Computed values

PBEsol run on MnN [I4/m, #87] finished: volume = 10 A^3/atom
r²SCAN run on SrPS4 [P-1, #2] finished: volume = 26 A^3/atom
r2SCAN+D3(BJ) run on MgSnSi2O6 [R3, #146] finished: volume = 13 A^3/atom
rev-vdW-DF2 run on HfZrTiVTe8 [Cm, #8] finished: volume = 28 A^3/atom
PET-OMat-S (machine-learned potential) run on Ta3VIr2Co4 [Amm2] finished: volume = 14 A^3/atom
MEAM (force field) run on Ni3Cu4 [C2/m, #12] finished: volume = 12 A^3/atom
r²SCAN run on HfZrCo2Ni2Zn2 [P-4m2, #115] finished: volume = 13 A^3/atom
r2SCAN+rVV10 run on FrPbCO3F [P-6m2] finished: volume = 18 A^3/atom
PET-OMAD-S (machine-learned potential) run on TaTiNb4Ge4 [P4/m, #83] finished: volume = 16 A^3/atom
MACE-MPA-0 (machine-learned potential) run on Hf2PtNiSi2 [R3m] finished: volume = 17 A^3/atom
SevenNet-l3i5 (machine-learned potential) run on KNO2 [P2_1/c, #14] finished: volume = 19 A^3/atom [experimental value: KNO2 (Cm): volume = 18.41 Å³/atom (diffraction)]
r²SCAN run on LiSrP [P-6m2, #187] finished: volume = 23 A^3/atom
PET-OMat-S (machine-learned potential) run on Hf2TaMoNb2 [Imma, #74] finished: volume = 19 A^3/atom
PBEsol run on LaY5Sn3N2 [Imm2, #44] finished: volume = 25 A^3/atom
PBEsol run on Cr3B2 [P4/mbm] finished: volume = 9 A^3/atom
PET-OMat-S (machine-learned potential) run on RuRhCoAl [P3m1, #156] finished: volume = 13 A^3/atom
PBEsol run on Mg3Zn3S5Se [Cm, #8] finished: volume = 21 A^3/atom
TPSS run on AgBC4P4 [P-43m, #215] finished: volume = 28 A^3/atom
r²SCAN run on Sr2SbBr [I41/amd] finished: volume = 37 A^3/atom
PET-OMAD-S (machine-learned potential) run on SnCdHg2S4 [I-4] finished: volume = 27 A^3/atom
PET-MAD-S 1.6 (machine-learned potential) run on Mo2Si3C5 [Imm2, #44] finished: volume = 11 A^3/atom
PET-OMAD-S (machine-learned potential) run on YSbS3 [P2_1/m, #11] finished: volume = 22 A^3/atom
r²SCAN run on ScPdCuNi3 [R3m] finished: volume = 13 A^3/atom
r²SCAN run on Mn2Fe2Ni [Cm, #8] finished: volume = 10 A^3/atom
PET-MAD-S 1.6 (machine-learned potential) run on FrLuS2 [P6_3/mmc, #194] finished: volume = 29 A^3/atom
PBEsol run on SrAgAuSiTe3Se [P1, #1] finished: volume = 29 A^3/atom
PBEsol run on AgAl6 [R-3m] finished: volume = 16 A^3/atom
PET-MAD-S 1.6 (machine-learned potential) run on HfPo [P6_3/mmc, #194] finished: volume = 25 A^3/atom [experimental value: volume = 23.95 Å³/atom (diffraction)]
SevenNet-0 (machine-learned potential) run on Ag2GeTe3 [Imm2, #44] finished: volume = 32 A^3/atom
HSE06 run on Ga4AlBAs4Sb2 [Cm, #8] finished: volume = 23 A^3/atom
HSE06 run on Ti6CuTe2 [P-62m] finished: volume = 17 A^3/atom
PET-MAD-S 1.6 (machine-learned potential) run on AgF2 [I4/mcm, #140] finished: volume = 14 A^3/atom [experimental value: AgF2 (Pbca): volume = 13.59 Å³/atom (diffraction)]